formula; space group; theory; result; expt.
tetragonal ordered Cs₀.₅K₀.₅H; P4/nmm; r2SCAN+rVV10; calculated band-gap energy 3.31 eV; -
cubic TiCo₂Zn; Fm-3m; GGA-PBE; bulk modulus 182 GPa; -
orthorhombic lithium aluminum diselenide; Pmc2₁; HSEsol; calculated band-gap energy 3.30 eV; LiAlSe2 (Pna21): band gap 3.6 eV (powder, optical band gap)
Na2Cu2Mn3O10; C2/m; HSE; electronic band gap at the HSE06 level 2.56 eV; -
monoclinic Ba₃SnI₂; C2/m; r2SCAN+rVV10; calculated band-gap energy 0.17 eV; -
C49-titanium disilicide; -; r²SCAN; ΔEf -0.55 eV per atom; TiSi2 (Fddd): formation enthalpy -171 kJ/mol (solute-solvent drop calorimetry)
hexagonal GdGaAl; P6₃/mmc; r²SCAN; volume 21.8 Å3/atom; -
Mg2Al2Te2S3; Imm2; r2SCAN+rVV10; "density 3.22 g cm⁻³; energy relative to competing phases 89 meV per atom; crystal binding energy relative to isolated atoms 3.91 eV per atom"; -
monoclinic SmCuTeSe; P2₁/c; GGA-PBE; volume 24.0 Å3/atom; -
hexagonal Sc₄Pt₃Si₂; P-62m; r²SCAN; magnetic moment per atom 0.00 μB/atom; -
monoclinic Sr₂BiFeO₆; C2/m; r2SCAN+U; ΔEf -2.18 eV per atom; -
monoclinic Ta₃SBr₇; Cm; r2SCAN+rVV10; magnetic moment per atom 0.00 μB/atom; -
MnFe3As2; P4mm; r²SCAN; energy by which FM order is favored over the best competing order -51 meV per magnetic atom; -
hexagonal SrZnSn; P-6m2; r²SCAN; volume 28.6 Å3/atom; -
monoclinic La₄PI₅; C2/m; r2SCAN+rVV10; "density 5.48 g cm⁻³; energy relative to competing phases -11 meV per atom; crystal binding energy relative to isolated atoms 4.48 eV per atom; DOS at EF 0.26 per eV per atom"; -
GdPtZn2; I4/mmm; r²SCAN; "max. atomic moment 7.10 μB; μ0M 0.00 T; abs((N_↑ − N_↓)/(N_↑ + N_↓)) at EF 0.0 %; energy by which FM order is favored over the best competing order -20 meV per magnetic atom"; -
SiH3; P21/c; r2SCAN+D3; crystal lattice energy 34.1 kJ/mol; -
monoclinic Na₂SrSn₄; C2/c; GGA-PBE; ΔEf -0.36 eV per atom; -
BOF; Pmn21; HSE06+D3; calculated band-gap energy 11.18 eV; -
trigonal Mg₆BiSb₃; P3m1; HSE; calculated smallest valence-to-conduction band separation at the same k-point 1.39 eV; Mg3Sb1.5Bi0.5 (alloy, trigonal La2O3-type, P-3m1): band gap 0.28 eV (300 K, FTIR spectroscopy with Kramers-Kronig analysis)
tetragonal Cs₄BSe₂I₃; P4/mmm; HSE; calculated smallest valence-to-conduction band separation at the same k-point 4.12 eV; -
tetragonal zinc nitride fluoride; I4₁/amd; r²SCAN; magnetic moment per atom 0.00 μB/atom; -
monoclinic ordered HfI₀.₅Br₁.₅; Cm; r2SCAN+rVV10; volume 27.0 Å3/atom; -
β-lithium iron dioxide; -; r2SCAN+U; ΔEf -1.92 eV per atom; LiFeO2 (cubic, Fm-3m): formation enthalpy -769 kJ/mol (298 K)